Computed values

r2SCAN meta-GGA run on CaPt5 (P6/mmm) finished: atomic volume = 18 Å3/atom
r2SCAN meta-GGA run on Ti2Os4GaAs (P4/mmm) finished: atomic volume = 14 Å3/atom
r2SCAN meta-GGA run on Tl2FePd3S6 (P-3m1) finished: magnetic moment = 0.0 μ_B/atom
r2SCAN+U run on NiCr2TcO6 (R3) finished: incompressibility = 221 GPa
GGA-PBE run on CdP2O6 (I4122) finished: magnetic moment = 0.0 μ_B/atom
r2SCAN meta-GGA run on NiSbAs (Pmn21) finished: magnetic moment = 0.0 μ_B/atom
r2SCAN meta-GGA run on Ti6InPb (Fm-3m) finished: atomic volume = 19 Å3/atom
r2SCAN meta-GGA run on NiRuO3(OH) (Cc) finished: formation energy per atom = -1.1 eV atom⁻¹
r2SCAN+U run on Al2V3O6 (C2/m) finished: atomic volume = 10 Å3/atom
GGA-PBE run on Gd4Fe9Co5 (R-3m) finished: maximum atomic magnetic moment μ_max = 7.25 μ_B, saturation magnetization = 0.08 T, spin polarization ratio at the Fermi energy (absolute value) = 55 %, energy advantage of parallel spin alignment over the best alternative arrangement = -63 meV per magnetic atom
r2SCAN meta-GGA run on LiMn2RuO6 (R3) finished: calculated bandgap energy = 0.1 eV
r2SCAN meta-GGA run on NbW3B4 (P4/mmm) finished: atomic volume = 11 Å3/atom
HSEsol run on CaCu2TeBr2 (P21/c) finished: formation energy per atom = -1.2 eV atom⁻¹
r2SCAN meta-GGA run on Na6Fe4O9 (P-1) finished: magnetic moment = 0.0 μ_B/atom
HSE06 hybrid DFT run on RbZn4AsP2 (P4/mmm) finished: calculated minimum direct band gap = 1.05 eV
r2SCAN meta-GGA run on TaCo3 (R-3m) finished: maximum atomic magnetic moment μ_max = 0.99 μ_B, saturation magnetization = 0.46 T, spin polarization ratio at the Fermi energy (absolute value) = 91 %, energy advantage of parallel spin alignment over the best alternative arrangement = 6 meV per magnetic atom
r2SCAN+U+rVV10 run on WSF4 (I4mm) finished: atomic volume = 18 Å3/atom; vs expt.: WSF4 (Pca21): volume = 18.40 Å³/atom (diffraction)
r2SCAN meta-GGA run on inverse perovskite Eu3PbO finished: magnetic moment = 4.2 μ_B/atom
r2SCAN meta-GGA run on Li4AlNbO6 (C2) finished: atomic volume = 9 Å3/atom
r2SCAN+rVV10 run on AlSi2As (I-42d) finished: theoretical density = 2.97 g/cm³, atomization energy per atom = 4.04 eV atom⁻¹
GGA-PBE run on Sm2Zn7 (Cmcm) finished: theoretical density = 7.57 g/cm³, signed distance to the hull of all other phases (positive above) = 34 meV per atom, D(EF) = 0.38 per eV per atom
r2SCAN meta-GGA run on ZrNiAs (Pnma) finished: mismatch between the occupied parts of the Ni d band and the copper d band = 0.71 eV
r2SCAN meta-GGA run on CaAl2Se4 (R-3m) finished: electronic contribution to the dielectric constant from r2SCAN = 5.12
r2SCAN meta-GGA run on LiLuZnWO6 (R3) finished: magnetic moment = 0.0 μ_B/atom